According to hybrid DFT (HSE06), Ba2 Hf1 O6 Ti1 [P4mm, #99] has a heat of formation of -3.3 eV/atom.

At the r2SCAN+U+rVV10 level, TiV2O4 [P-1] shows a heat of formation of -2.6 eV/atom.

According to hybrid DFT (HSE06), La3AgSnSe7 [P63] has a heat of formation of -1.6 eV/atom.

According to DFT (r2SCAN), Ti6GaSi [P-6m2] has a heat of formation of -0.4 eV/atom.

According to hybrid DFT (HSE06), Mg2SeS [R-3m] has a heat of formation of -1.5 eV/atom.

According to hybrid DFT (HSE06), La3 N2 Sn1 [Pmmn, #59] has a heat of formation of -1.2 eV/atom.

According to DFT (r2SCAN), Ga9 La2 Ru3 [Cmcm, #63] has a heat of formation of -0.6 eV/atom.

According to DFT (r2SCAN), CsWF7 [Pa-3] has a heat of formation of -3.0 eV/atom.

At the DFT (r2SCAN) level, Al1 Se2 Tl1 [I4/mcm, #140] shows a heat of formation of -0.9 eV/atom.

At the DFT (r2SCAN) level, Ir2 Pb1 Sn2 [P6$_3$/mmc, #194] shows a heat of formation of -0.1 eV/atom.

According to r2SCAN+rVV10, Mg7 Tl5 [C2/m, #12] has a heat of formation of 0.0 eV/atom.

At the r2SCAN+U level, iseite (Mn$_2$Mo$_3$O$_8$) shows a heat of formation of -2.0 eV/atom.

At the DFT (r2SCAN) level, wurtzite ZnS [P6$_3$mc, #186] shows a heat of formation of -1.0 eV/atom. As measured, ZnS (F-43m) has a formation enthalpy of -206.1 kJ/mol.

At the r2SCAN+rVV10 level, Pd3Te2 [Cmcm] shows a heat of formation of -0.3 eV/atom.

At the DFT (r2SCAN) level, HfP [Fm-3m] shows a heat of formation of -1.4 eV/atom.

According to DFT (r2SCAN), Al1 Bi3 O6 [Cmc2$_1$, #36] has a heat of formation of -1.7 eV/atom.